Computed values

When ideal beta-cristobalite germania is calculated with PET-OMAD-S+D3(BJ) (machine-learned potential), the cell volume per atom is 20.8 A^3/atom. As measured, GeO2 (P42/mnm) has a volume of 9.22 Å³/atom (diffraction).